rutile iridium dioxide; optB88-vdW; mean atomic volume 11 A^3/atom [lab value: volume 10.68 Å³/atom (diffraction)]
tetragonal AgPt8 [I4/mmm, #139]; PET-OMat-S (machine-learned potential); mean atomic volume 16 A^3/atom
zinc silicate phase III, under biaxial strain of -0.5% in the (010) plane; DFT (r2SCAN); mean atomic volume 12 A^3/atom [lab value: unstrained Zn2SiO4 (R-3): volume 12.42 Å³/atom (diffraction)]
trigonal TlSbTeO6 [P312, #149]; DFT (r2SCAN); mean atomic volume 17 A^3/atom
tetragonal CuLiO [I4/mmm, #139]; DFT-PBEsol; mean atomic volume 11 A^3/atom [lab value: volume 11.50 Å³/atom (diffraction)]
hexagonal Ti4C2GeAl [P-6m2, #187]; SevenNet-l3i5 (machine-learned potential); mean atomic volume 14 A^3/atom
cubic AgAuSrBa [F-43m, #216]; DFT (r2SCAN); mean atomic volume 31 A^3/atom
cubic rhenium trioxide, under 3 GPa; DFT-PBEsol; mean atomic volume 13 A^3/atom [lab value: ReO3 (Pm-3m) at ambient pressure: volume 13.02 Å³/atom (diffraction)]
cubic Al8Au3Ni [Pm-3m, #221]; MS-B86bl; mean atomic volume 17 A^3/atom
tetragonal NOClF4 [I4cm, #108], under 3 GPa; r2SCAN+D4; mean atomic volume 13 A^3/atom
monoclinic Pb4Mg2S3Se3 [Cm, #8]; DFT (r2SCAN); mean atomic volume 25 A^3/atom
monoclinic HgSnSrO2Br2 [Cm, #8]; DFT-PBEsol; mean atomic volume 22 A^3/atom
NaLiSe2 [P-6m2]; DFT (LDA); mean atomic volume 21 A^3/atom
As2SSe2 [R-3m]; rev-vdW-DF2; mean atomic volume 22 A^3/atom
2H-CuAlO2 [P63/mmc]; GAM; mean atomic volume 10 A^3/atom [lab value: volume 9.99 Å³/atom (diffraction)]
cubic Ir3V [Pm-3m, #221]; DFT-PBEsol; mean atomic volume 14 A^3/atom [lab value: volume 13.85 Å³/atom (diffraction)]
ZrGa2-type Al2Ti, under biaxial strain of -3% in the (100) plane; DFT (r2SCAN); mean atomic volume 15 A^3/atom [lab value: unstrained Al2Ti (Cmmm): volume 16.09 Å³/atom (diffraction)]
tetragonal In6ZrLi [P4/mmm, #123]; PET-MAD-S 1.6 (machine-learned potential); mean atomic volume 22 A^3/atom
monoclinic Al5P3As2 [Cm, #8]; hybrid DFT (HSE06); mean atomic volume 21 A^3/atom
rhombohedral Mo2N (dimolybdenum nitride) [R-3m, #166]; DFT-PBEsol; mean atomic volume 12 A^3/atom [lab value: Mo2N (I41/amd): volume 11.76 Å³/atom (diffraction)]
hexagonal ZnKAs [P-6m2, #187]; DFT (LDA); mean atomic volume 25 A^3/atom [lab value: ZnKAs (P63/mmc): volume 26.43 Å³/atom (diffraction)]
tetragonal FeLaGe3 [I4mm, #107], under biaxial strain of -2.25% in the (001) plane; SevenNet-0 (machine-learned potential); mean atomic volume 19 A^3/atom [lab value: unstrained FeLaGe3 (I4mm): volume 19.01 Å³/atom (295 K, diffraction)]
low quartz (silicon dioxide), under 3 GPa; non-SCC DFTB (tight binding); mean atomic volume 11 A^3/atom [lab value: SiO2 (P3221) at ambient pressure: volume 12.55 Å³/atom (diffraction)]
tetragonal HfCaP [P4/nmm, #129]; PET-MAD-S 1.6 (machine-learned potential); mean atomic volume 21 A^3/atom
tetragonal InZnY2 [P4/mmm, #123], [001] axis strained uniaxially by +2.4%; MACE-MPA-0 (machine-learned potential); mean atomic volume 25 A^3/atom
orthorhombic BiCoSe [Pmn2_1, #31]; mBEEF; mean atomic volume 19 A^3/atom
tetragonal Cu2NiPt [I-4m2, #119]; EAM (force field); mean atomic volume 12 A^3/atom
trigonal TaZr2Se4Te2 [P3m1, #156]; r2SCAN+D3(BJ); mean atomic volume 26 A^3/atom
orthorhombic Ni5Ir [Cmmm, #65], under biaxial strain of -2.25% in the (010) plane; DFT (r2SCAN); mean atomic volume 11 A^3/atom
Ca5VO6 [C2/m], +1% uniaxial strain along [010]; MACE-MPA-0 (machine-learned potential) (remark: not the ground state); mean atomic volume 14 A^3/atom
monoclinic CuGaTe2 (copper gallium telluride) [Cm, #8]; hybrid DFT (HSE06); mean atomic volume 28 A^3/atom
Sc6BiAs2Se3 [C2/m]; HISS+SOC; mean atomic volume 21 A^3/atom